Computed values

- cubic silver (Ag) [Fm-3m], 1.5 GPa: PET-MAD-S 1.6 (machine-learned potential) volume 17 Å³ per atom; vs lab value: Ag (Fm-3m) at ambient pressure: volume = 16.87 Å³/atom (diffraction)
- triclinic As2 In3 Sb1 [P1], (010) plane strained biaxially by +2.25%: LDA volume 30 Å³ per atom
- tetragonal Hf1 O8 Sn3 [I-42m], 2.5 GPa: PET-MAD-S 1.6 (machine-learned potential) volume 11 Å³ per atom
- tetragonal Ge3 Pb1 Se3 Te1 [P4/mmm]: MACE-MPA-0 (machine-learned potential) volume 26 Å³ per atom
- SrAl2ZrO6 [R32]: rigid-ion Morse (force field) volume 10 Å³ per atom
- Ru6GeAs [R-3m]: PET-OMat-S (machine-learned potential) volume 14 Å³ per atom
- rock-salt scandium nitride [Fm-3m]: PBE volume 11 Å³ per atom; vs lab value: volume = 10.94 Å³/atom (diffraction)
- PbS [P63/mmc], started as NiAs type: rev-vdW-DF2 volume 27 Å³ per atom; vs lab value: PbS (Fm-3m): volume = 26.15 Å³/atom (diffraction)
- tetragonal Mo1 O7 Sr3 Ti1 [I4mm], under uniaxial strain of -1.6% in the [100] direction: PET-OMat-S (machine-learned potential) volume 14 Å³ per atom
- tetragonal Co4 Fe7 Ni3 [P4mm]: EAM (force field) volume 11 Å³ per atom
- orthorhombic magnesium niobate (MgNb2O6) [Cmmm]: PBE volume 12 Å³ per atom; vs lab value: MgNb2O6 (Pbcn): volume = 11.31 Å³/atom (diffraction)
- orthorhombic Ca1 O9 Sr2 Ti3 [Cmmm]: MACE-MPA-0 (machine-learned potential) volume 12 Å³ per atom
- trigonal C6 Si5 Zr1 [P3m1]: GFN1-xTB (tight binding) volume 12 Å³ per atom
- monoclinic Se1 Te1 W1 [Cm], (001) plane strained biaxially by +0.8%: rVV10 volume 24 Å³ per atom
- marcasite-type ruthenium diantimonide, (001) plane strained biaxially by +2%: rev-vdW-DF2 volume 23 Å³ per atom; vs lab value: unstrained RuSb2 (Pnnm): volume = 21.05 Å³/atom (diffraction)
- orthorhombic Co1 Ni3 Si8 [Pmmm]: LDA volume 13 Å³ per atom
- In3PAs2 [Pmm2], +1% biaxial strain in the (001) plane: GFN1-xTB (tight binding) volume 28 Å³ per atom
- rock-salt HfN [Fm-3m]: revPBE volume 12 Å³ per atom; vs lab value: volume = 11.53 Å³/atom (diffraction)
- HfSSe [P3m1], -1.5% biaxial strain in the (0001) plane: rev-vdW-DF2 volume 23 Å³ per atom
- trigonal Ge3 Sn1 [P3m1]: PBE volume 27 Å³ per atom
- trigonal Ga3 In1 Se2 Te2 [P3m1], under uniaxial strain of +2% in the [0001] direction: PBE+D3(BJ) volume 29 Å³ per atom
- α-sodium aluminate, under uniaxial strain of +0.5% in the [1-100] direction: PBEsol volume 10 Å³ per atom
- GaInAsSb [Pmm2]: r2SCAN volume 29 Å³ per atom
- hexagonal niobium phosphide (NbP) [P-6m2]: PBE volume 16 Å³ per atom